Compound & Symmetry & experiment & Functional & Calculated bandgap [eV] \\
\hline
trigonal Zn4CdS5 & No. 156 & Zn4CdS5 (alloy, F-43m): band gap = 3.25 eV (film, 190 nm, optical absorption) & G0W0 with spin-orbit coupling & 2.83 \\